DFT (PBE) gives Sr2AlTaO6 (space group C2/m, monoclinic) (-1.5% uniaxial strain along [010]) (remark: doubtful) a strain energy per atom of 2.422 meV atom⁻¹ and a longitudinal stress in uniaxial tension (+) or compression (−) of -4.269 GPa.

DFT (PBEsol) gives lacunar spinel Mo4GaSe8 (+0.8% biaxial strain in the (001) plane) a volume of 20.1 A^3/atom. Measurements on unstrained Mo4GaSe8 (F-43m) find a volume of 20.20 Å³/atom (100 K, diffraction).

PW91 predicts that Zr4WSi5 (space group R-3m) (at 6 GPa) has a density of states within about 0.2 eV of the Fermi energy of 0.374 states/eV per atom.

rVV10 gives SnZn3S4 (space group P4/mmm) a computed band gap Eg of 0.00 eV.

DFT (PBEsol) gives ordered Cd0.25Hg0.25Zn0.5S (space group P3m1, trigonal) (+2% biaxial strain in the (10-10) plane, other dimensions held) a strain energy per atom of 8.289 meV atom⁻¹ and a direction-averaged in-plane stress σip (positive for tension) of 2.894 GPa.

HSE06@PBE gives CuAu-type In0.5Ga0.5P (+1% biaxial strain in the (001) plane) a computed min. direct gap of 1.429 eV. As measured, unstrained In0.5Ga0.5P (alloy, F-43m) has a band gap of 1.9 eV (298 K, direct, disordered, lattice-matched to GaAs, spectroscopic ellipsometry).

DFT (PBE) gives Hg2ZnS3 (space group C2, monoclinic) a ΔEf of -0.32 eV atom⁻¹.

EAM (force field) predicts that B11 TiCu (+0.8% uniaxial strain along [100]) has a strain energy per atom of 0.017 meV atom⁻¹ and a longitudinal stress in uniaxial tension (+) or compression (−) of 0.119 GPa.

SevenNet-l3i5 (machine-learned potential) predicts that orthorhombic-I ZrO2 (space group Pbca) has a ΔEf of -3.34 eV atom⁻¹. Experiment gives ZrO2 (phase not stated) a formation enthalpy of -1080 kJ/mol (298 K).

DFT (PBE) predicts that Fe4CoNi (space group Amm2, orthorhombic) has a magnetization M of 2.17 μB per atom.

HSE06@PBE gives Li3AsO4 (space group Pmn2_1, orthorhombic) a computed band gap Eg of 6.06 eV.

rev-vdW-DF2 gives PbCdSe2 (space group Cm) a density of states within about 0.2 eV of the Fermi energy of 0.098 states/eV per atom.

LDA (VWN) predicts that CdCePd (space group P-62m, hexagonal) has a magnetization M of 0.19 μB per atom.

DFT (PBE) gives Lu5Cr19C6 (space group Cmmm, orthorhombic) a magnetization M of 0.05 μB per atom.

AM05 gives Cd2HgTe3 (space group I-4m2) a volume of 35.0 A^3/atom.

r2SCAN+rVV10 predicts that Sr2HfTiO6 (space group Pmm2) (remark: doubtful) has a hole effective mass mh* harmonically averaged over directions of 1.271 m_e.

DFT-LDA predicts that Ni7Si4 (space group P-6m2, hexagonal) (-0.5% biaxial strain in the (0001) plane) has a density of states within about 0.4 eV of the Fermi energy of 0.458 states/eV per atom, a strain energy per atom of 0.836 meV atom⁻¹ and a direction-averaged in-plane stress σip (positive for tension) of -2.587 GPa.

DFT (PBEsol) predicts that AuCuSn2 (space group Imm2) (-1.5% uniaxial strain along [010]) has a volume of 20.3 A^3/atom.

HSE06@PBE gives zinc-blende BP (space group F-43m) a computed band gap Eg of 1.98 eV. Experimentally, it has a band gap of 2.0 eV (zinc blende).

DFT (PBEsol) gives YGaAl4N6 (space group Cm, monoclinic) (+1.5% biaxial strain in the (100) plane) a computed band gap Eg of 2.56 eV.

MACE-MPA-0 (machine-learned potential) predicts that ZrCr2MoN4 (space group P-3m1, trigonal) (P3m1 order with 25% unlike pairs) has a configurational energy relative to the ordered P3m1 structure containing 12% unlike pairs of 26.64 meV atom⁻¹.

r2SCAN meta-GGA predicts that Cd2HgS3 (space group Imm2, orthorhombic) (remark: without LO-TO splitting) has an ω_max(Γ) of 288 1/cm.

DFT (PBE) gives TaNbVN3 (space group P3m1, trigonal) (at 8 GPa) a density of states within about 0.4 eV of the Fermi energy of 0.292 states/eV per atom.

PET-OMat-S+D3(BJ) (machine-learned potential) predicts that Cd6ZnS7 (space group I-4m2, tetragonal) has a VRH shear modulus G of 18.11 GPa, an isotropic Young's modulus in the Voigt–Reuss–Hill (VRH) scheme of 49.42 GPa, an elastic stiffness c11 of 90.37 GPa, an elastic stiffness c12 of 36.99 GPa, an elastic stiffness c13 of 54.34 GPa and an elastic stiffness c33 of 74.86 GPa.